First-principles data

With r²SCAN+rVV10, we obtain for Tl2LaSb4O12Cl (R-3, No. 148) a heat of formation of -1.82 eV per atom.
With r2SCAN, we obtain for interstitial He in Sr2Ta2O7 (Fd-3m) a He binding energy (one added atom) of -1.02 eV, a ΔV on adding one He atom of 2.2 Å³ and a total magnetic moment of the cell with one extra He atom relative to the pristine cell of 0.00 μB.
Calculations on NaSr2YMg8N8 (C2/m) with r2SCAN yield a magnetic moment of 0.00 μ_B/atom.
Calculations on the (221) facet of OsGe (P213, No. 198) with r2SCAN (remark: may be polar) yield a specific surface energy of 1.84 J/m^2.
Calculations on Na3Ba4AgTe3SeF4 (Cm, No. 8) with r²SCAN+rVV10 yield a bulk modulus B_0 of 40 GPa.
Calculations on CaLaAlGeN4 (P21, No. 4) with an estimate of Ce³⁺'s light (PBEsol ΔSCF and a learned potential's force constants, scaled to measurement) yield an estimated photon energy of 5d → 4f emission from trivalent cerium of 2.22 eV.
Calculations on Mg12SbTe10I (P-42m, No. 111) with r²SCAN+rVV10 yield a heat of formation of -0.96 eV per atom.
With r2SCAN, we obtain for L12 LuAl3 (Pm-3m) a heat of formation of -0.45 eV per atom.
Calculations on Ba2GaIrO2 (P4/nmm, No. 129) with r2SCAN yield a mass per unit volume of 7.84 g/cm³, a ΔE vs. competing phases of 51 meV/atom, an atomisation energy per atom of 5.22 eV per atom and a N(E_F) of 0.16 per eV per atom.
As measured, MgAl2O4 (Fd-3m) has a formation enthalpy of -2299 kJ/mol, or -3.404 eV/atom (298 K, NIST-JANAF thermochemical tables). Calculations on magnesium aluminum oxide (R3m, No. 160) with HSE06 yield a heat of formation of -3.10 eV per atom.
Calculations on ScZr11N16 (Pm) with r2SCAN yield a magnetic moment of 0.00 μ_B/atom.
Calculations on MgCr9Te10 (P-3m1) with r2SCAN yield a maximum local magnetic moment of 3.86 μB, a spontaneous magnetization of 0.87 T, a Fermi-level spin polarization magnitude of 100 % and a magnetic energy difference ΔE = E_other − E_FM (lowest-energy other order) of 7 meV per magnetic atom.
With r2SCAN, we obtain for calcium metavanadate (C2/m, No. 12) a mass per unit volume of 3.10 g/cm³, a ΔE vs. competing phases of -12 meV/atom and an atomisation energy per atom of 5.98 eV per atom.
Calculations on NiGaGe (F-43m, No. 216) with r2SCAN yield a calculated VBM–CBM gap of 0.00 eV.
Measurements on NiPdF6 (R-3) find a saturation moment per atom of 0.177 μB (LiSbF6 type, 4.2 K, magnetization vs 1/H). Calculations on NiPdF6 (R-3, No. 148) with r²SCAN+U yield a maximum local magnetic moment of 1.73 μB, a spontaneous magnetization of 0.25 T and a magnetic energy difference ΔE = E_other − E_FM (lowest-energy other order) of 1 meV per magnetic atom.
With r2SCAN, we obtain for Mo7Se8 (P-1) a mass per unit volume of 6.83 g/cm³, a ΔE vs. competing phases of 54 meV/atom, an atomisation energy per atom of 4.52 eV per atom and a N(E_F) of 0.36 per eV per atom.